Calculated properties

RbKNaAs (P63mc)
functional: HSE06 hybrid DFT
calculated lowest direct bandgap: 0.653 eV

GaAl2Sb3 (C2221)
functional: GW (G0W0@r²SCAN)
calculated lowest direct bandgap: 1.615 eV

Sn2Cd2SSe3 (R3m)
functional: HSEsol
calculated lowest direct bandgap: 0.513 eV

BaS (R3m)
functional: GW (G0W0@r²SCAN)
calculated lowest direct bandgap: 4.051 eV
measured: BaS (NaCl type, Fm-3m): smallest direct gap 3.94 eV (single crystal, 2 K, direct gap at X point)

GaScO3 (R3c)
functional: DD-r²SCANH
calculated lowest direct bandgap: 6.802 eV

NaAg3Cl2I2 (C2)
functional: WC
calculated lowest direct bandgap: 1.628 eV

LiHfIrGe (F-43m), constrained to the LiHfIrSn lattice
functional: HSE06 hybrid DFT
calculated lowest direct bandgap: 1.390 eV

InAl3Se4 (P63mc), on the lattice of InAl3Te4
functional: DD-RSH-CAM
calculated lowest direct bandgap: 1.637 eV

ZrSi3C4 (P-4m2), constrained to the TiSi3C4 lattice
functional: M08-SO
calculated lowest direct bandgap: 4.109 eV

Hf3PtS3Se5 (P3m1), +2% isotropic strain within the (0001) plane
functional: HSE06 hybrid DFT
calculated lowest direct bandgap: 1.590 eV

RbCa2Cl5 (Immm), [010]–[100] shear strain: +3.6%
functional: DD-r²SCANH+SOC
calculated lowest direct bandgap: 8.056 eV

CsRbNa2BrCl3 (Cm)
functional: r2SCAN meta-GGA
calculated lowest direct bandgap: 4.816 eV

Ba2AuO2Cl (R-3m), +1% isotropic strain within the (11-20) plane
functional: r2SCAN meta-GGA
calculated lowest direct bandgap: 2.638 eV

Sc2GeO5 (Cmc21)
functional: HSE06 hybrid DFT
calculated lowest direct bandgap: 5.456 eV

Ag2Zn2TeO6 (C2/m), at p = 4 GPa
functional: DFT (PBEsol)
calculated lowest direct bandgap: 0.812 eV

Ca5B3O9F (Cm), at p = 8 GPa
functional: DD-RSH-CAM
calculated lowest direct bandgap: 8.851 eV

TiOs2Pb (Fm-3m)
functional: r2SCAN meta-GGA
remark: doubtful: the gap is so narrow that the bands may be crossed or inverted
calculated lowest direct bandgap: 0.068 eV

β-Cu2HgI4
functional: DFT-LDA
calculated lowest direct bandgap: 0.534 eV
measured: Cu2HgI4 (I-42m): band gap 1.96 eV (film, optical measurement)

Sn4ZnPbS2Te4 (Cm)
functional: r²SCAN0
calculated lowest direct bandgap: 1.621 eV

BaLuO6I (P312), +1% isotropic strain within the (0001) plane
functional: DD-r²SCANH+SOC
calculated lowest direct bandgap: 5.876 eV

Ca2ZnO3 (Immm)
functional: EV93
calculated lowest direct bandgap: 3.399 eV

RbIrSe2 (R3m)
functional: HSE06 hybrid DFT
calculated lowest direct bandgap: 2.125 eV

NaBiTi2O6 (Pmm2)
functional: HSE06 hybrid DFT
calculated lowest direct bandgap: 4.865 eV
measured: Bi0.5Na0.5TiO3 (rhombohedral perovskite, R3c): band gap 3.3 eV

kesterite Cu2ZnSnSe4 (I-4)
functional: r²SCAN+D3(BJ)-ATM
remark: doubtful: the gap is so narrow that the bands may be crossed or inverted
calculated lowest direct bandgap: 0.108 eV
measured: band gap 1.0 eV (tetragonal)